| Formula | Space group | experiment | Functional | Volume [Å³/atom] |
|---|---|---|---|---|
| SrHgF4 | Cmcm | - | GGA-PBEsol | 18.1 |
| strontium copper tungstate | C2/m | Sr2CuWO6 (I4/m): volume = 12.32 Å³/atom (diffraction) | SevenNet-l3i5 (machine-learned potential) | 13.2 |